We ran derived from a Pourbaix diagram (r2SCAN, with tabulated energies of ions and oxides) on ZrTaN in P4/nmm and found that its highest energy above the Pourbaix hull per N atom at pH 1 for potentials from −0.5 to 0 V is 7.487 eV. When Ti4CN3 in R-3m is calculated with derived from a Pourbaix diagram (r2SCAN, with tabulated energies of ions and oxides), the highest energy above the Pourbaix hull per N atom at pH 1 for potentials from −0.5 to 0 V is 3.472 eV. When Ti3CN2 in Immm is calculated with derived from a Pourbaix diagram (r2SCAN, with tabulated energies of ions and oxides), the highest energy above the Pourbaix hull per N atom at pH 1 for potentials from −0.5 to 0 V is 4.029 eV.